crystal  symmetry  case  measured  method  remark  volume [Å³ per atom]
Cd5 Hg1 S1 Te5  Pmm2  -  -  r2SCAN meta-GGA  -  33.5
CsMgBiCl6  P312  at 3 GPa  -  r2SCAN meta-GGA  -  29.3
Ge1 Pt6 Si2  Fmmm  +0.8% biaxial strain in the (001) plane  -  r2SCAN meta-GGA  -  16.0
potassium sodium niobium sulfide (KNaNb2S6)  Cm  -  -  MACE-MPA-0 (machine-learned potential)  -  23.5
C6H2Al2Cl2O4  P-1  -  -  rVV10  -  12.6
Se4 Ta1 Te2 Ti2  P3m1  -1% biaxial strain in the (0001) plane  -  rev-vdW-DF2  -  23.9
SnSb2O6  C2/c  -  -  r2SCAN meta-GGA  -  12.8
Ti4MnMoNi2  P4/mmm  -  -  HSE06 hybrid DFT  -  13.9
zinc copper oxide (Zn3Cu2O5)  Immm  -  -  DFT (PBEsol)  -  10.0
Mg1 O6 Si2 Sn1  R3  R3 order with 100% unlike pairs  -  rev-vdW-DF2  -  13.1
intermetallic Sc5Ga4  C2/m  -  -  GAM  -  19.8
Ge1 O3 Sn1  R3m  -  -  r2SCAN meta-GGA  doubtful: two programs disagree under PBEsol  13.7
In4GaSb4As  I-4m2  -  -  WC  -  32.7
lead cadmium telluride (Pb3CdTe4)  R-3m  +1.2% biaxial strain in the (0001) plane  -  HSE06 hybrid DFT  -  33.2
Ge1 O6 Pb1 Se1  P312  -  -  MS2  -  12.9
tetradymite-type Bi2Te2Se  R-3m  +0.75% uniaxial strain along [1-100]  -  rVV10  -  34.1
NaNiF3 (sodium nickel fluoride)  Pm-3m  -  NaNiF3 (Pnma): volume 11.42 Å³/atom (diffraction)  r2SCAN meta-GGA  -  12.1
CoPd5  R32  -2% biaxial strain in the (0001) plane  -  MEAM (force field)  -  13.6
hafnium chromium nitride (HfCr3N2)  P4mm  -  -  PET-OMat-S (machine-learned potential)  -  11.0
Cs1 I10 P2 Rb3  Pmm2  -  -  HSE06 hybrid DFT  -  47.1
intermetallic CeFe2Al3  P6/mmm  -  -  DFT (PBEsol)  doubtful  16.0
CO2  Cmce  at 2 GPa  CO2 (Pa-3) at ambient pressure: volume 14.82 Å³/atom (150 K, diffraction)  r²SCAN+rVV10  -  12.0
Cu6Al  R-3  -  -  DFT (PBEsol)  -  11.8
tantalum tungsten sulfide (TaW2S6)  Cm  -  -  r²SCAN+D3(BJ)  -  18.3